Calculated properties

cubic dysprosium oxide
functional: r2SCANh
formation energy: -3.92 eV per atom
experimental value: formation enthalpy -1862.7 kJ/mol (cubic, 298 K)

marcasite chromium diantimonide
functional: GGA-PBE
longitudinal speed of sound: 4.32 km/s
transverse speed of sound: 2.55 km/s
Debye temperature: 293 K
experimental value: Debye temperature 290 K (marcasite/loellingite type, 90 K, calorimetric, maximum of the temperature-dependent Debye temperature)

strontianite (strontium carbonate)
functional: r²SCAN
lattice constant a: 5.992 Å
lattice constant b: 5.115 Å
lattice constant c: 8.430 Å
experimental value: a = 5.997, b = 5.09, c = 8.358 Å (diffraction, on the paper's own axes)

AuCu3-type LuPd3
functional: rVV10
lattice constant a: 4.117 Å
experimental value: a = 4.036 Å (diffraction)

zirconium tungstate (ZrW2O8) in P2_13, cubic
functional: optB88-vdW
formation energy: -2.68 eV per atom

PbCrO4 in P21/c
functional: BLYP
volume: 16.9 Å³ per atom
experimental value: volume 14.62 Å³/atom (diffraction)

Li2In2SiS6 in Cc, monoclinic, r2SCAN-optimized structure
functional: CAM-B3LYP
theoretical band gap: 6.03 eV
experimental value: band gap 3.61 eV (powder)

Pt2B in P6_3/mmc, hexagonal
functional: revTPSS
net magnetic moment: 0.00 μB per atom

rock-salt NbC in Fm-3m
functional: LAK
volume: 11.5 Å³ per atom
experimental value: volume 11.16 Å³/atom (diffraction)

zinc-blende gallium phosphide in F-43m, cubic
functional: vdW-DF3-opt2
elastic constant C33: 127 GPa
elastic constant C44: 65.1 GPa
elastic constant C66: 65.1 GPa
experimental value: C44 70.33 GPa (single crystal, 300 K)

gadolinium aluminate perovskite in Pnma, orthorhombic
functional: r2SCAN+D4
remark: in its own antiferromagnetic order
net magnetic moment: 0.00 μB per atom

ilmenite (iron(II) titanate)
functional: r²SCAN
lattice constant c: 13.747 Å
experimental value: a = 5.09, c = 14.06 Å (E2_2)

α-iron tetraphosphide, r2SCAN-optimized structure
functional: r2SCAN with independent particles and HSE06's gap, where absorption reaches 1 per μm
remark: by direct transitions alone, 0.26 eV above the indirect gap
theoretical optical gap: 2.31 eV
experimental value: band gap 0.32 eV (monoclinic, 300 K, thermal gap, twice the resistivity activation energy, resistivity vs temperature)

dichromium nitride (Cr2N) in P-31m, trigonal
functional: GGA-PBE
formation energy: -0.39 eV per atom
experimental value: formation enthalpy -30.5 kcal/mol (298 K)

LaB6 in Pm-3m
functional: rev-vdW-DF2
isotropic shear modulus: 132 GPa
isotropic Young's modulus: 318 GPa
isotropic Poisson's ratio: 0.202
elastic constant C11: 477 GPa
elastic constant C12: 27.7 GPa
elastic constant C13: 27.7 GPa
experimental value: Young's modulus 479 GPa (CaB6 type), Poisson's ratio 0.2, C11 453.3 GPa (single crystal, 300 K, sound velocity), C12 18 GPa (single crystal, 200 K, ultrasonic)

Ni3Ti-type TiPd3
functional: OFR2
formation energy: -0.67 eV per atom
experimental value: formation enthalpy -260 kJ/mol

Ti2InC in P63/mmc
functional: PBE+D3
bulk modulus: 141 GPa
experimental value: bulk modulus 148 GPa (MAX phase)

copper hydride (CuH) in P6_3mc, hexagonal
functional: r2SCAN, Reuss's bound at 300 K
bulk modulus: 103 GPa
experimental value: bulk modulus 72 GPa (wurtzite, powder, equation of state from earlier experiment)

Cs2HgSe2 in Pbam, orthorhombic
functional: HSE06+D3
formation energy: -1.02 eV per atom

wurtzite ZnO in P63mc, on the r2SCAN structure
functional: r2SCAN with independent particles and HSE06's gap, at long wavelengths
refractive index: 1.94
birefringence: 0.0100
experimental value: refractive index 2.013 (zincite, at 589 nm), size of the birefringence 0.016 (zincite, at 589 nm, uniaxial positive)

nickelphosphide (trinickel phosphide)
functional: r²SCAN
net magnetic moment: 0.00 μB per atom

chalcopyrite copper gallium sulfide
functional: SCAN
theoretical band gap: 1.19 eV
experimental value: band gap 2.33 eV

cubic strontium titanate in Pm-3m, cubic
functional: HSE06+D3
remark: without LO-TO splitting
highest zone-center phonon frequency: 563 cm⁻¹
experimental value: highest zone-centre phonon 544 cm⁻¹ (cubic perovskite, single crystal, 300 K, infrared ellipsometry)

palmierite-type barium orthovanadate, r2SCAN-optimized structure
functional: CAM-B3LYP
theoretical least direct gap: 8.79 eV
experimental value: optical gap 4.0 eV (rhombohedral, fundamental absorption boundary, optical absorption)